Computed values

We ran DFT-PBE on RbHgF3 (Pm-3m) (+1% biaxial strain in the (001) plane) and found that its theoretical band gap is 0.53 eV. When GaAlN2 (P3m1, no. 156) is calculated with DFT-HSE06 (remark: doubtful: the result may owe much to the strain of another method's geometry), the theoretical band gap is 4.47 eV. When cubic Na3Sb is calculated with DFT-HSE06, the theoretical band gap is 1.13 eV. In experiments on Na3Sb (α, P63/mmc), the band gap is 1.1 eV. When 3R-MoSSe (R3m, no. 160) (+3% uniaxial strain along [11-20], other dimensions held) is calculated with SCAN, the theoretical band gap is 0.79 eV. In the lab, MoSSe (P3m1) shows a band gap of 1.96 eV (film, 1 layer, 13 K, scanning tunnelling spectroscopy). When CdAlS2Cl (P2/m, no. 10) is calculated with DFT-PBE, the theoretical band gap is 1.28 eV. We ran r²SCAN+rVV10 on Au2ZnSnS4 (I-4) and found that its theoretical band gap is 0.00 eV. When InAlPAs (Pmm2, no. 25) is calculated with DFT-HSE06, the theoretical band gap is 1.58 eV. When Ti5SSe5Te4 (P3m1, no. 156) is calculated with DFT-PBE, the theoretical band gap is 0.00 eV. When tetragonal PbTiO3 (P4mm) (-1.2% biaxial strain in the (100) plane) is calculated with GW (G₀W₀@LDA), the theoretical band gap is 3.48 eV. When Ti2PbCN2 (P3m1, no. 156) (on the lattice of Ti2SnCN2) is calculated with DFT-PBE, the theoretical band gap is 0.00 eV. We ran HSE06@PBE on Ca2ZnN2 (I4/mmm, no. 139) (+2.4% biaxial strain in the (001) plane, other dimensions held) and found that its theoretical band gap is 1.87 eV. In experiments on unstrained Ca2ZnN2 (crystalline Ca2ZnN2, I4/mmm), the band gap is 1.6 eV (powder). When zinc-blende BeSe (F-43m, no. 216) (-1.2% uniaxial strain along [111]) is calculated with PBE+D3(BJ), the theoretical band gap is 2.48 eV. In experiments on unstrained BeSe (F-43m), the band gap is 4.0 eV. We ran DFT-r2SCAN on SiO2 (P212121, no. 19) and found that its theoretical band gap is 6.28 eV. In experiments on SiO2 (quartz, P3121), the band gap is 9.3 eV (single crystal, 298 K, indirect). We ran r²SCAN+D3(BJ) on BaCd2P2 (P-3m1, no. 164) (-2.4% biaxial strain in the (0001) plane) and found that its theoretical band gap is 1.12 eV. Experiment gives unstrained BaCd2P2 (P-3m1) a band gap of 1.51 eV (extrapolated with Varshni's formula, for 0 K, by photoluminescence). When CsPbFBr2 (P4/mmm) (-2.25% uniaxial strain along [110], other dimensions held) is calculated with PBE0@PBE, the theoretical band gap is 2.87 eV. We ran PBE0@PBE on Li8SnO6 (P63cm, no. 185) and found that its theoretical band gap is 5.02 eV. We ran SCAN on Al3V3As8 (P-6) and found that its theoretical band gap is 0.00 eV. We ran PBE+D4 on K2InGaCl6 (Fm-3m) and found that its theoretical band gap is 0.87 eV. When CoNi2Si6 (I4/mmm) is calculated with DFT-PBEsol, the theoretical band gap is 0.00 eV. When Ca2Hg3Ge (R-3m, no. 166) (+2% uniaxial strain along [11-20]) is calculated with DFT-PBEsol, the theoretical band gap is 0.00 eV. When cubic perovskite KNbO3 is calculated with DFT-PBEsol, the theoretical band gap is 1.53 eV. We ran DFT-PBEsol on MgPb2TeO6 (P4/mmm, no. 123) (P4/mmm order with 33% unlike pairs) and found that its theoretical band gap is 0.00 eV. We ran GW (G₀W₀@PBE) on Ga2AlAs3 (P3m1, no. 156) and found that its theoretical band gap is 0.94 eV. When YTaBr7Cl (P1) (+2.4% biaxial strain in the (100) plane) is calculated with DFT (LDA), the theoretical band gap is 1.24 eV. We ran GW (G₀W₀@PBE) on wurtzite BAs and found that its theoretical band gap is 1.75 eV. Experiment gives BAs (cubic, F-43m) a band gap of 1.81 eV. When Al2MnNi (P4/mmm, no. 123) is calculated with DFT (LDA), the theoretical band gap is 0.00 eV. We ran PBE0@PBE on Rb2GeSe3 (C2/m, no. 12) (+3% biaxial strain in the (001) plane) and found that its theoretical band gap is 3.22 eV. We ran PBE0 on Ge2BiSbTe5 (R3m, no. 160) (remark: doubtful: the step to a band edge, which was taken from another method's bands, may not hold here) and found that its theoretical band gap is 0.63 eV. When IrCuGa6 (P-6m2, no. 187) (at 4 GPa) is calculated with DFT-PBEsol, the theoretical band gap is 0.00 eV. When a nanosheet of HfReS2Se2 (on the lattice of MoReS2Se2) is calculated with DFT-PBEsol, the theoretical band gap is 0.00 eV. We ran r²SCAN+SOC on Ti2AgIn (P4mm, no. 99) and found that its theoretical band gap is 0.00 eV. When a nanosheet of TaS2 (+2% biaxial strain in its plane) is calculated with DFT-PBE, the theoretical band gap is 0.00 eV.